Relaxed structures from a DFT study of C on Zr's site in ZrSiO4 (I41/amd)

They can include metastable forms and reference structures, such as a clean host or a free molecule. Learned potentials proposed many of the starting structures, and made any amorphous part.

A periodic cell (CO64Si16Zr15), relaxed in r2SCAN with forces of up to 0.40 eV/Å left:
96
Lattice="6.6226 -6.6226 5.988 6.6226 6.6226 5.988 -6.6226 -6.6226 5.988" pbc="T T T"
O -1.25 -1.588 2.681
O 1.193 -1.598 2.693
Si -0.038 -1.616 3.757
Zr 3.36 1.65 3.757
O 3.311 -0.44 4.145
O 3.253 -2.876 4.151
O -0.09 -2.842 4.818
O -0.087 -0.38 4.799
Si 3.273 -1.654 5.247
Zr -0.007 -4.97 5.258
O -2.114 -4.966 5.668
O 2.118 -4.983 5.668
O -4.571 -4.921 5.668
O 4.582 -4.913 5.683
O 2.076 1.644 5.663
O 4.512 1.655 5.667
O 1.973 -1.62 6.223
O 4.435 -1.702 6.332
Si -3.326 -4.965 6.742
Si 3.335 -4.961 6.743
Zr -0.009 -1.657 6.743
Si 3.299 1.652 6.736
Zr 6.637 4.922 6.774
O 6.885 -3.481 7.039
O 6.639 -6.036 7.112
O -0.017 -3.763 7.135
O 6.662 0.52 7.128
O -0.004 -6.211 7.213
O 6.603 2.959 7.266
O -3.318 -6.189 7.804
O 3.347 -6.186 7.815
O 3.283 -3.753 7.812
O -3.346 -3.739 7.811
O 3.276 0.452 7.825
O 3.314 2.882 7.799
Zr 3.307 -8.278 8.208
Si 0.002 -4.955 8.248
Si 6.685 -4.871 8.216
Zr 3.45 -1.657 8.175
Si 6.62 1.648 8.242
Zr -3.322 -8.285 8.251
O 1.221 -8.361 8.648
O 1.247 -1.708 8.631
O -1.223 -8.415 8.726
O -1.197 -1.712 8.669
O 7.989 -1.639 8.849
O 5.32 -1.65 8.858
O 5.426 -4.776 9.198
O -1.236 -4.919 9.286
O 1.242 -4.907 9.282
O 7.876 -4.884 9.274
O 5.401 1.642 9.332
O 7.828 1.681 9.346
Si 0.023 -8.175 9.706
Zr 3.274 -4.909 9.727
Si 0.05 -1.779 9.709
Si 6.648 -1.619 9.72
Zr 3.335 1.607 9.715
Zr 9.889 1.676 9.726
O 3.278 -9.527 10.144
O 3.178 -7.064 10.191
O 3.28 -2.883 10.195
O 10.014 -2.875 10.211
O 3.247 -0.406 10.211
O 10.046 -0.407 10.208
O 0.049 -6.932 10.628
O 0.025 -2.924 10.849
O 6.657 -2.846 10.834
O 0.021 -0.523 10.776
O 6.645 -0.415 10.847
O 0.182 -9.467 10.932
Zr -0.031 -11.829 11.1
Si 3.264 -8.315 11.18
Zr 6.624 -4.916 11.222
Si 3.305 -1.652 11.24
Zr 0.004 -5.048 11.325
Si 9.975 -1.642 11.259
O 4.542 -4.989 11.636
O 2.111 -4.942 11.65
C 0.775 -9.35 12.111
O 1.819 -8.613 12.234
O 4.529 -1.651 12.321
O 2.09 -1.647 12.334
O 8.74 -1.637 12.308
O 11.186 -1.629 12.333
O 4.328 -8.262 12.36
Si 3.321 -4.985 12.72
Zr 6.623 -1.66 12.693
O 6.588 -6.196 13.146
O 6.619 -3.754 13.132
O 3.276 -6.207 13.798
O 3.325 -3.764 13.799
Si 6.611 -4.971 14.19
Zr 3.3 -8.282 14.35
O 5.403 -4.964 15.289
O 7.815 -4.971 15.287

A periodic cell (CO64Si16Zr15, charge +4), relaxed in r2SCAN with forces of up to 0.37 eV/Å left:
96
Lattice="6.6226 -6.6226 5.988 6.6226 6.6226 5.988 -6.6226 -6.6226 5.988" pbc="T T T"
O 1.173 -1.659 2.641
O -1.247 -1.625 2.683
Si -0.021 -1.603 3.744
Zr 3.315 1.676 3.748
O 3.339 -2.848 4.134
O 3.286 -0.399 4.102
O 0.003 -2.883 4.752
O 0.002 -0.414 4.828
Si 3.296 -1.603 5.147
Zr 0.02 -4.995 5.31
O 2.126 -4.973 5.672
O -4.532 -4.925 5.668
O -2.077 -4.947 5.673
O 4.576 -4.906 5.688
O 4.576 1.645 5.677
O 2.116 1.669 5.67
O 4.601 -1.535 6.227
O 5.902 -0.88 6.171
O 2.182 -1.669 6.302
Si -3.301 -4.943 6.738
Zr 0.068 -1.639 6.705
Si 3.335 1.671 6.748
Zr 6.605 5.113 6.734
Si 3.344 -4.949 6.757
O -0.016 -6.171 7.148
O 6.614 -5.991 7.136
O 0.039 -3.719 7.148
O 6.584 2.868 7.094
O 6.982 -3.49 7.234
C 7.722 -2.444 7.354
O -3.313 -6.156 7.81
O -3.347 -3.704 7.825
O 3.329 -3.721 7.818
O 3.351 0.445 7.813
O 3.328 2.896 7.819
O 3.344 -6.164 7.858
Zr -3.316 -8.271 8.173
Si 0.003 -4.946 8.209
Zr 3.259 -8.268 8.259
Si 6.662 -4.899 8.3
Zr 3.341 -1.639 8.277
O 7.81 -1.821 8.521
Si 6.621 2.213 8.508
O -1.252 -8.274 8.609
O 1.262 -1.605 8.619
O 1.174 -8.175 8.703
O -1.12 -1.616 8.652
O 5.299 -1.647 8.757
O 1.193 -4.987 9.319
O -1.219 -4.883 9.278
O 7.862 -4.917 9.345
O 5.412 -4.834 9.293
O 5.388 1.699 9.319
O 7.876 1.722 9.299
Si -0.073 -8.393 9.702
Zr 3.302 -4.959 9.749
Si 6.511 -1.661 9.74
Si 0.098 -1.583 9.725
Zr 3.269 1.629 9.733
Zr 9.986 1.688 9.75
O 3.244 -9.52 10.178
O 3.206 -2.897 10.187
O 9.968 -2.838 10.181
O 3.26 -0.432 10.173
O 9.939 -0.424 10.178
O 3.145 -7.079 10.278
O -0.029 -9.623 10.664
O 6.742 -0.416 10.732
O -0.345 -7.074 10.822
O 6.667 -2.855 10.808
O 0.035 -2.798 10.795
O 0.038 -0.399 10.816
Zr 0.019 -11.562 11.129
Zr -0.025 -4.784 11.115
Si 3.279 -1.659 11.232
Si 3.269 -8.345 11.255
Zr 6.619 -4.93 11.271
Si 9.935 -1.631 11.277
O 4.466 -4.988 11.639
O 1.961 -5.052 11.728
O 2.066 -1.632 12.318
O 4.534 -1.647 12.259
O 8.719 -1.64 12.347
O 11.171 -1.613 12.322
O 1.862 -8.553 12.427
O 4.436 -8.304 12.354
Si 3.251 -5.005 12.733
Zr 6.619 -1.65 12.726
O 6.614 -6.191 13.11
O 6.617 -3.74 13.157
O 3.248 -6.243 13.8
O 3.292 -3.772 13.792
Si 6.618 -4.986 14.196
Zr 3.548 -8.237 14.355
O 5.392 -5.052 15.255
O 7.845 -5.024 15.252

A periodic cell (CO64Si16Zr15, charge -2), relaxed in r2SCAN with forces of up to 0.34 eV/Å left:
96
Lattice="6.6226 -6.6226 5.988 6.6226 6.6226 5.988 -6.6226 -6.6226 5.988" pbc="T T T"
O -1.22 -1.601 2.674
O 1.222 -1.6 2.675
Si 0.001 -1.616 3.746
Zr 3.342 1.691 3.737
O 3.265 -2.868 4.154
O 3.313 -0.423 4.152
O 0.001 -2.854 4.79
O 0.001 -0.365 4.769
Si 3.267 -1.645 5.242
Zr 0 -4.958 5.25
O -2.098 -4.961 5.671
O 2.098 -4.96 5.671
O -4.549 -4.946 5.665
O 4.548 -4.947 5.663
O 2.074 1.662 5.657
O 4.507 1.674 5.663
O 1.997 -1.607 6.247
O 4.413 -1.705 6.346
C 6.619 -2.43 6.388
Si -3.321 -4.959 6.736
Si 3.321 -4.959 6.735
Si 3.296 1.664 6.731
Zr 0.002 -1.65 6.753
Zr 6.624 4.949 6.751
O 6.618 -3.728 6.957
O 6.623 -6.133 7.142
O 0.001 -3.764 7.136
O 6.623 0.552 7.126
O 0 -6.206 7.222
O 6.623 2.978 7.265
O -3.316 -6.185 7.798
O 3.315 -6.185 7.798
O -3.298 -3.752 7.811
O 3.299 -3.753 7.812
O 3.275 0.466 7.823
O 3.308 2.888 7.801
Zr -3.314 -8.269 8.246
Zr 3.314 -8.27 8.248
Si 6.622 -4.896 8.193
Zr 3.416 -1.647 8.191
Si 6.623 1.674 8.242
Si 0 -4.95 8.255
O -1.219 -8.39 8.709
O 1.22 -8.39 8.711
O -1.229 -1.69 8.659
O 1.23 -1.691 8.66
O 5.284 -1.651 8.882
O 7.963 -1.652 8.883
O 5.4 -4.857 9.238
O 7.845 -4.854 9.237
O -1.245 -4.894 9.28
O 1.245 -4.895 9.28
O 5.405 1.668 9.333
O 7.84 1.668 9.334
Zr 3.281 -4.932 9.728
Si 0 -1.738 9.714
Si 6.623 -1.622 9.73
Zr 3.334 1.658 9.73
Zr 9.912 1.659 9.728
Si -0.001 -8.231 9.778
O 3.359 -9.492 10.142
O 3.314 -7.046 10.139
O 3.269 -2.879 10.196
O 9.978 -2.879 10.196
O 3.253 -0.392 10.2
O 9.993 -0.392 10.201
O -0.001 -6.893 10.576
O 0 -2.905 10.84
O 6.622 -2.846 10.849
O 0 -0.485 10.779
O 6.623 -0.41 10.855
O -0.004 -9.457 10.977
Zr 0 -11.73 11.158
Si 3.359 -8.268 11.229
Zr 6.623 -4.921 11.209
Si 3.302 -1.639 11.23
Si 9.943 -1.639 11.23
Zr 0.001 -5.053 11.324
O 4.55 -4.961 11.647
O 2.117 -4.95 11.651
O 4.63 -8.231 12.234
O 2.213 -8.324 12.333
O 2.089 -1.634 12.319
O 4.526 -1.638 12.313
O 8.721 -1.639 12.314
O 11.156 -1.633 12.32
Si 3.327 -4.959 12.721
Zr 6.622 -1.655 12.728
O 6.623 -3.745 13.142
O 6.624 -6.173 13.154
O 3.348 -6.157 13.812
O 3.314 -3.733 13.789
Zr 3.207 -8.27 14.178
Si 6.623 -4.956 14.208
O 5.417 -4.939 15.3
O 7.829 -4.938 15.3

A periodic cell (CO64Si16Zr15, charge -4), relaxed in r2SCAN with forces of up to 0.30 eV/Å left:
96
Lattice="6.6226 -6.6226 5.988 6.6226 6.6226 5.988 -6.6226 -6.6226 5.988" pbc="T T T"
O -1.228 -1.697 2.678
O 1.228 -1.699 2.677
Si 0 -1.647 3.738
Zr 3.314 1.649 3.735
O 3.329 -2.894 4.141
O 3.315 -0.453 4.141
O 0.001 -2.889 4.782
O 0.002 -0.398 4.762
Zr -0.001 -4.978 5.249
Si 3.3 -1.673 5.234
O -4.519 -4.975 5.654
O -2.09 -4.989 5.663
O 2.091 -4.99 5.661
O 4.519 -4.975 5.654
O 2.111 1.648 5.657
O 4.561 1.569 5.678
O 1.99 -1.672 6.198
O 4.406 -1.673 6.372
Si -3.311 -4.992 6.728
Si 3.311 -4.992 6.727
Zr 0.001 -1.621 6.716
Si 3.33 1.627 6.727
Zr 6.623 4.983 6.715
O 0.001 -6.178 7.138
O 6.624 -3.848 7.103
O 0 -3.747 7.135
O 6.621 2.879 7.139
O 6.618 0.479 7.241
O 6.624 -6.282 7.251
C 6.627 -0.78 7.706
O -3.329 -6.216 7.788
O 3.326 -6.215 7.789
O -3.259 -3.801 7.815
O 3.261 -3.801 7.814
O 3.317 0.436 7.822
O 3.331 2.864 7.775
Zr -3.293 -8.298 8.217
Zr 3.292 -8.298 8.218
Si 0 -4.961 8.205
Si 6.623 -4.973 8.218
Zr 3.37 -1.7 8.17
Si 6.621 1.771 8.293
O -1.224 -8.252 8.59
O 1.224 -8.252 8.59
O -1.214 -1.631 8.626
O 1.214 -1.632 8.627
O 5.075 -1.882 9.083
O 8.178 -1.887 9.096
O 5.396 -4.961 9.303
O 7.849 -4.959 9.305
O -1.228 -4.946 9.257
O 1.228 -4.943 9.257
O 5.387 1.7 9.315
O 7.857 1.7 9.314
Si 6.626 -1.488 9.464
Si 0 -8.26 9.7
Zr 3.308 -4.973 9.726
Si 0 -1.625 9.712
Zr 3.272 1.623 9.727
Zr 9.973 1.622 9.724
O 3.295 -9.516 10.129
O 3.306 -7.075 10.131
O 3.089 -2.966 10.238
O 10.165 -2.968 10.239
O 3.202 -0.424 10.194
O 10.048 -0.424 10.193
O -0.001 -9.61 10.533
O 0.002 -6.947 10.607
O -0.002 -2.869 10.769
O 6.62 -2.836 10.797
O -0.001 -0.413 10.803
O 6.623 -0.401 10.784
Si 3.324 -8.296 11.223
Zr 0 -5.041 11.157
Zr 6.622 -4.858 11.19
Si 3.267 -1.686 11.201
Si 9.979 -1.686 11.199
Zr 0.001 -11.436 11.282
O 4.512 -4.977 11.646
O 2.06 -5.05 11.667
O 4.636 -8.292 12.185
O 2.082 -1.654 12.325
O 4.505 -1.677 12.254
O 8.741 -1.679 12.252
O 11.162 -1.652 12.328
O 2.219 -8.303 12.361
Zr 6.623 -1.66 12.606
Si 3.291 -4.996 12.716
O 6.624 -6.156 13.106
O 6.623 -3.732 13.144
O 3.3 -6.188 13.809
O 3.293 -3.759 13.764
Zr 3.256 -8.324 14.157
Si 6.622 -4.963 14.206
O 5.38 -5.006 15.236
O 7.865 -5.005 15.236

A periodic cell (CO64Si16Zr15, charge -3, atomic moments summing to 0.6 μB), relaxed in r2SCAN with forces of up to 0.18 eV/Å left:
96
Lattice="6.6226 -6.6226 5.988 6.6226 6.6226 5.988 -6.6226 -6.6226 5.988" pbc="T T T"
O -1.226 -1.706 2.672
O 1.226 -1.706 2.672
Si 0 -1.66 3.734
Zr 3.309 1.65 3.731
O 3.32 -0.449 4.146
O 3.35 -2.887 4.154
O 0 -2.902 4.777
O 0.001 -0.421 4.773
Zr 0 -4.988 5.24
Si 3.325 -1.663 5.247
O -4.52 -4.98 5.654
O -2.089 -4.993 5.654
O 2.089 -4.993 5.653
O 4.52 -4.981 5.654
O 2.116 1.644 5.658
O 4.574 1.578 5.681
O 2.014 -1.681 6.216
O 4.439 -1.632 6.385
Si -3.308 -4.99 6.725
Si 3.309 -4.99 6.724
Zr 0 -1.636 6.712
Si 3.335 1.632 6.727
Zr 6.623 5.003 6.706
O 0 -6.185 7.121
O 0 -3.752 7.12
O 6.624 -3.83 7.118
O 6.623 2.866 7.104
O 6.623 -6.27 7.242
O 6.619 0.448 7.259
C 6.626 -0.733 7.738
O -3.323 -6.211 7.791
O 3.321 -6.21 7.791
O -3.265 -3.792 7.807
O 3.266 -3.792 7.806
O 3.323 0.44 7.823
O 3.33 2.868 7.779
Zr -3.292 -8.293 8.222
Zr 3.292 -8.293 8.223
Si 0 -4.964 8.188
Si 6.623 -4.971 8.221
Zr 3.351 -1.694 8.176
Si 6.622 1.823 8.296
O -1.219 -8.246 8.593
O 1.219 -8.246 8.593
O -1.213 -1.626 8.62
O 1.213 -1.626 8.62
O 5.11 -1.907 9.048
O 8.141 -1.914 9.055
O -1.225 -4.938 9.244
O 1.226 -4.937 9.244
O 5.4 -4.97 9.311
O 7.845 -4.97 9.312
O 5.386 1.704 9.296
O 7.859 1.703 9.296
Si 6.625 -1.642 9.57
Si 0 -8.251 9.709
Zr 3.314 -4.973 9.721
Si 0 -1.613 9.705
Zr 3.262 1.629 9.728
Zr 9.984 1.629 9.727
O 3.273 -9.51 10.142
O 3.302 -7.071 10.135
O 3.103 -2.959 10.228
O 10.149 -2.961 10.23
O 3.224 -0.434 10.176
O 10.023 -0.434 10.176
O 0 -9.595 10.551
O 0.001 -6.933 10.615
O 6.625 -0.421 10.731
O -0.001 -2.861 10.755
O 6.62 -2.864 10.818
O 0 -0.408 10.801
Zr 0 -5.003 11.11
Si 3.298 -8.286 11.235
Zr 6.622 -4.914 11.205
Si 3.272 -1.684 11.202
Si 9.975 -1.685 11.202
Zr 0.001 -11.433 11.286
O 4.507 -4.979 11.646
O 2.048 -5.043 11.669
O 4.61 -8.303 12.203
O 4.514 -1.676 12.253
O 8.732 -1.678 12.252
O 2.085 -1.649 12.321
O 11.161 -1.648 12.323
O 2.184 -8.256 12.374
Zr 6.622 -1.669 12.642
Si 3.287 -4.99 12.716
O 6.623 -6.163 13.107
O 6.623 -3.74 13.147
O 3.298 -6.183 13.811
O 3.293 -3.754 13.768
Zr 3.272 -8.317 14.164
Si 6.623 -4.969 14.21
O 5.384 -5.006 15.244
O 7.861 -5.006 15.244

A periodic cell (CO64Si16Zr15, charge -1, atomic moments summing to 0.7 μB), relaxed in r2SCAN with forces of up to 0.24 eV/Å left:
96
Lattice="6.6226 -6.6226 5.988 6.6226 6.6226 5.988 -6.6226 -6.6226 5.988" pbc="T T T"
O -1.19 -1.583 2.695
O 1.258 -1.571 2.683
Zr 3.341 1.696 3.74
Si 0.044 -1.603 3.754
O 3.324 -2.904 4.14
O 3.465 -0.458 4.218
O 0.086 -2.834 4.811
O 0.088 -0.373 4.804
Si 3.413 -1.722 5.224
Zr -0.001 -4.954 5.253
O 4.523 -4.972 5.646
O 2.085 1.64 5.648
O -2.113 -4.98 5.676
O 2.089 -4.96 5.674
O -4.57 -4.914 5.686
O 4.513 1.691 5.663
C 6.022 -2.476 6.236
O 4.731 -2.008 6.283
O 2.275 -1.641 6.355
Si -3.333 -4.959 6.749
Si 3.309 -4.97 6.739
Zr 0.037 -1.64 6.743
Si 3.304 1.644 6.733
Zr 6.623 4.973 6.767
O 6.347 -3.619 6.978
O 6.618 -6.057 7.132
O 0.015 -3.745 7.138
O 6.587 0.555 7.124
O 0.005 -6.189 7.214
O 6.641 2.993 7.264
O -3.338 -6.184 7.823
O 3.304 -6.191 7.807
O -3.28 -3.751 7.818
O 3.325 -3.754 7.82
O 3.339 0.426 7.812
O 3.298 2.865 7.81
Zr -3.293 -8.276 8.226
Si 6.561 -4.825 8.187
Si 6.622 1.684 8.237
Zr 3.327 -8.278 8.256
Si -0.002 -4.936 8.253
Zr 3.357 -1.665 8.327
O -1.202 -8.339 8.646
O -1.226 -1.673 8.639
O 1.232 -8.394 8.72
O 1.219 -1.68 8.671
O 7.94 -1.654 8.857
O 5.28 -1.646 8.851
O 7.816 -4.78 9.207
O -1.243 -4.883 9.285
O 1.241 -4.89 9.285
O 5.378 -4.871 9.275
O 5.41 1.697 9.341
O 7.84 1.66 9.328
Si -0.007 -8.189 9.738
Zr 3.274 -4.967 9.741
Si -0.026 -1.718 9.72
Si 6.616 -1.614 9.725
Zr 9.911 1.616 9.717
Zr 3.342 1.676 9.737
O 3.383 -9.492 10.144
O 3.326 -7.056 10.139
O 3.252 -2.871 10.203
O 9.977 -2.888 10.197
O 3.228 -0.402 10.199
O 9.983 -0.413 10.198
O -0.022 -6.892 10.598
O -0.009 -2.882 10.846
O 6.603 -2.835 10.843
O -0.01 -0.466 10.786
O 6.613 -0.403 10.844
O -0.2 -9.431 10.908
Zr -0.006 -11.714 11.154
Si 3.372 -8.271 11.24
Zr 6.624 -4.909 11.209
Si 9.945 -1.653 11.237
Zr 0.001 -5.025 11.316
Si 3.287 -1.636 11.251
O 2.117 -4.954 11.65
O 4.553 -4.976 11.653
O 4.669 -8.237 12.22
O 2.211 -8.317 12.324
O 8.723 -1.651 12.319
O 2.079 -1.623 12.329
O 4.519 -1.631 12.306
O 11.157 -1.637 12.332
Si 3.327 -4.965 12.721
Zr 6.627 -1.645 12.712
O 6.625 -3.744 13.135
O 6.67 -6.178 13.155
O 3.343 -6.165 13.81
O 3.316 -3.734 13.779
Zr 3.192 -8.278 14.163
Si 6.633 -4.955 14.205
O 5.419 -4.962 15.286
O 7.836 -4.921 15.305

A periodic cell (CO64Si16Zr15, charge +1, atomic moments summing to 0.9 μB), relaxed in r2SCAN with forces of up to 0.43 eV/Å left:
96
Lattice="6.6226 -6.6226 5.988 6.6226 6.6226 5.988 -6.6226 -6.6226 5.988" pbc="T T T"
O -1.244 -1.6 2.677
O 1.198 -1.608 2.688
Si -0.031 -1.623 3.753
Zr 3.354 1.647 3.752
O 3.258 -2.876 4.162
O 3.315 -0.439 4.159
O -0.08 -2.848 4.817
O -0.078 -0.39 4.8
Zr -0.006 -4.967 5.266
Si 3.276 -1.655 5.252
O -2.112 -4.97 5.664
O 2.116 -4.987 5.667
O -4.568 -4.926 5.666
O 4.581 -4.913 5.682
O 2.081 1.649 5.658
O 4.525 1.653 5.68
O 4.45 -1.693 6.342
O 1.991 -1.626 6.251
Si -3.323 -4.969 6.741
Si 3.335 -4.961 6.74
Zr -0.018 -1.656 6.73
Si 3.297 1.654 6.736
Zr 6.637 4.93 6.776
O 6.891 -3.481 7.045
O 6.639 -6.04 7.11
O -0.017 -3.755 7.136
O -0.002 -6.205 7.215
O 6.659 0.485 7.155
O 6.608 2.934 7.236
O -3.316 -6.191 7.808
O 3.348 -6.182 7.819
O -3.343 -3.741 7.811
O 3.286 -3.745 7.806
O 3.276 0.446 7.819
O 3.309 2.878 7.803
Zr 3.305 -8.281 8.21
Si 0.005 -4.949 8.246
Si 6.687 -4.875 8.214
Zr 3.374 -1.655 8.177
Zr -3.316 -8.287 8.253
Si 6.618 1.663 8.253
O 1.234 -1.702 8.634
O -1.22 -8.407 8.734
O 1.224 -8.353 8.653
O -1.202 -1.705 8.661
O 5.326 -1.662 8.845
O 7.974 -1.641 8.845
O 5.427 -4.781 9.198
O -1.23 -4.909 9.293
O 1.244 -4.893 9.285
O 7.875 -4.887 9.277
O 5.394 1.64 9.323
O 7.832 1.678 9.338
Si 0.027 -8.167 9.714
Zr 3.286 -4.927 9.72
Si 0.035 -1.767 9.709
Si 6.652 -1.618 9.738
Zr 3.325 1.614 9.719
Zr 9.897 1.676 9.729
O 3.28 -9.525 10.144
O 3.181 -7.062 10.194
O 3.303 -2.876 10.181
O 10.003 -2.877 10.205
O 3.255 -0.418 10.192
O 10.04 -0.41 10.2
O 0.051 -6.922 10.638
O 0.017 -2.914 10.843
O 6.642 -2.846 10.833
O 0.013 -0.521 10.781
O 6.635 -0.412 10.849
O 0.188 -9.46 10.938
Zr -0.031 -11.819 11.101
Si 3.265 -8.316 11.181
Zr 6.624 -4.927 11.221
Si 3.311 -1.647 11.243
Zr -0.004 -5.018 11.276
Si 9.97 -1.641 11.255
O 4.532 -4.988 11.629
O 2.092 -4.945 11.666
C 0.782 -9.349 12.117
O 1.827 -8.612 12.242
O 2.09 -1.652 12.325
O 4.531 -1.649 12.323
O 8.735 -1.637 12.305
O 11.182 -1.635 12.33
O 4.335 -8.263 12.358
Si 3.32 -4.983 12.724
Zr 6.622 -1.656 12.713
O 6.589 -6.195 13.142
O 6.619 -3.755 13.128
O 3.273 -6.211 13.793
O 3.329 -3.765 13.801
Si 6.611 -4.97 14.189
Zr 3.314 -8.284 14.342
O 5.403 -4.966 15.287
O 7.815 -4.976 15.286

A periodic cell (CO64Si16Zr15, charge +3, atomic moments summing to 0.9 μB), relaxed in r2SCAN with forces of up to 0.53 eV/Å left:
96
Lattice="6.6226 -6.6226 5.988 6.6226 6.6226 5.988 -6.6226 -6.6226 5.988" pbc="T T T"
O -1.269 -1.414 2.613
O 1.189 -1.405 2.596
Si -0.034 -1.544 3.638
Zr 3.321 1.627 3.763
O -0.025 -3.13 4.094
O 3.238 -2.862 4.108
O 3.303 -0.432 4.152
O -0.096 -0.56 4.894
Si 3.258 -1.664 5.22
Zr 0.003 -5.13 5.292
O -2.071 -4.962 5.681
O 2.083 -4.983 5.671
O -4.529 -4.921 5.674
O 4.534 -4.917 5.677
O 2.093 1.662 5.676
O 4.556 1.67 5.679
O 6.469 -0.327 6.08
O 1.943 -1.737 6.182
O 4.409 -1.647 6.328
Si -3.303 -4.952 6.745
Zr 6.621 5.139 6.716
Si 3.31 -4.964 6.752
Zr 0.043 -1.596 6.816
Si 3.32 1.664 6.751
O 6.59 -5.944 7.093
O -0.02 -3.717 7.058
O -0.01 -6.174 7.191
O 6.588 2.965 7.245
O 6.981 -3.482 7.262
C 7.734 -2.448 7.374
O -3.28 -6.162 7.822
O 3.288 -6.18 7.848
O 3.28 -3.757 7.829
O -3.349 -3.721 7.84
O 3.253 0.441 7.806
O 3.356 2.894 7.817
Zr -3.321 -8.266 8.207
Zr 3.27 -8.272 8.241
Si -0.013 -4.894 8.204
Zr 3.403 -1.656 8.167
Si 6.652 -4.909 8.302
O 7.818 -1.814 8.536
O 1.273 -1.618 8.632
O -1.243 -8.253 8.665
O 1.186 -8.257 8.687
O -1.124 -1.625 8.717
Si 6.602 2.369 8.726
O 5.302 -1.682 8.806
O 1.185 -4.871 9.303
O 5.403 -4.869 9.298
O -1.223 -4.829 9.29
O 5.376 1.497 9.286
O 7.861 1.526 9.261
O 7.848 -4.985 9.351
Si -0.042 -8.386 9.724
Zr 3.27 -4.942 9.747
Zr 3.298 1.589 9.728
Zr 9.92 1.684 9.74
Si 6.522 -1.712 9.757
Si 0.129 -1.582 9.758
O 3.309 -9.529 10.173
O 3.245 -2.915 10.195
O 9.938 -2.859 10.178
O 3.273 -0.439 10.174
O 9.921 -0.442 10.173
O 3.118 -7.084 10.301
O -0.026 -9.558 10.749
O -0.037 -6.927 10.695
O 6.693 -2.916 10.809
O 6.751 -0.505 10.803
O 0.063 -0.367 10.809
O 0.056 -2.771 10.85
Zr -0.003 -11.525 11.14
Zr -0.025 -4.765 11.191
Si 3.305 -1.669 11.223
Si 3.289 -8.359 11.256
Zr 6.605 -4.969 11.27
Si 9.926 -1.65 11.269
O 4.482 -5.001 11.648
O 1.989 -5.004 11.712
O 4.553 -1.659 12.274
O 8.717 -1.663 12.346
O 2.095 -1.634 12.316
O 11.167 -1.618 12.296
O 4.452 -8.342 12.365
O 1.9 -8.585 12.456
Si 3.26 -5.006 12.733
Zr 6.621 -1.674 12.752
O 6.601 -6.172 13.149
O 6.592 -3.743 13.15
O 3.287 -6.263 13.775
O 3.278 -3.776 13.795
Si 6.604 -4.956 14.222
Zr 3.54 -8.253 14.366
O 5.377 -5.007 15.274
O 7.831 -4.96 15.272

A periodic cell (CO64Si16Zr15, charge -2), relaxed in r2SCAN with forces of up to 0.20 eV/Å left:
96
Lattice="6.6226 -6.6226 5.988 6.6226 6.6226 5.988 -6.6226 -6.6226 5.988" pbc="T T T"
O 1.193 -1.565 2.7
O -1.26 -1.548 2.676
Si -0.05 -1.596 3.749
Zr 3.346 1.64 3.746
O 3.262 -2.874 4.161
O 3.281 -0.439 4.162
O -0.099 -2.835 4.797
O -0.095 -0.379 4.815
Zr 0.034 -4.953 5.246
Si 3.243 -1.653 5.26
O -4.399 -5.275 5.62
O -2.02 -4.975 5.692
O 2.128 -4.982 5.682
O 4.573 -4.954 5.67
O 2.078 1.642 5.664
O 4.511 1.655 5.654
O 1.931 -1.652 6.216
O 4.384 -1.637 6.359
Si -3.258 -5.044 6.736
Si 3.358 -4.979 6.746
Zr -0.045 -1.642 6.74
Si 3.305 1.646 6.731
Zr 6.634 5.028 6.749
O 6.663 -6.003 7.133
O 0.003 -3.741 7.131
O 6.668 0.579 7.119
O 0.031 -6.19 7.228
O 6.705 -3.396 7.203
O 6.62 3.025 7.269
O 3.333 -6.204 7.826
O -3.369 -3.787 7.776
O 3.316 -3.772 7.818
O 3.269 0.449 7.822
O 3.333 2.878 7.783
O -3.225 -6.22 7.851
Zr 3.286 -8.304 8.247
Si 6.67 -4.765 8.186
Zr 3.446 -1.676 8.184
Si 6.647 1.708 8.232
Zr -3.323 -8.3 8.257
Si 0.016 -4.927 8.255
O 1.23 -1.686 8.631
O 1.19 -8.385 8.698
O -1.244 -8.348 8.679
O -1.214 -1.675 8.674
O 5.308 -1.625 8.881
O 7.988 -1.597 8.857
O 5.426 -4.81 9.239
O 1.259 -4.855 9.282
O 7.865 -4.873 9.285
O -1.24 -4.848 9.268
O 5.428 1.651 9.323
O 7.86 1.71 9.337
Zr 3.295 -4.962 9.735
Si 0.038 -1.698 9.728
Si 6.645 -1.604 9.722
Zr 3.361 1.561 9.726
Zr 9.946 1.661 9.747
Si -0.044 -8.192 9.764
O 3.328 -9.585 10.131
O 3.295 -0.483 10.149
O 3.154 -7.125 10.209
O 3.278 -2.934 10.21
O 9.992 -2.882 10.2
O 10.022 -0.419 10.206
O 0.018 -6.839 10.543
O 0.01 -2.875 10.846
O 6.659 -2.832 10.833
O 0.06 -0.467 10.797
O -0.155 -9.381 10.927
O 6.657 -0.402 10.858
Zr 0.079 -11.61 11.147
Si 3.168 -8.404 11.21
Zr 6.628 -4.909 11.195
Si 3.312 -1.685 11.23
Zr 0.009 -5.012 11.313
Si 9.961 -1.65 11.257
O 4.549 -5.015 11.648
O 2.122 -4.959 11.654
C 0.835 -9.734 11.974
O 1.783 -8.714 12.131
O 2.11 -1.659 12.337
O 4.537 -1.659 12.303
O 8.732 -1.649 12.322
O 11.17 -1.633 12.33
O 4.303 -8.286 12.35
Si 3.327 -5.003 12.727
Zr 6.619 -1.644 12.727
O 6.621 -3.744 13.12
O 6.614 -6.181 13.156
O 3.288 -6.218 13.806
O 3.34 -3.775 13.795
Si 6.629 -4.949 14.198
Zr 3.265 -8.309 14.315
O 5.415 -4.94 15.271
O 7.853 -4.91 15.274
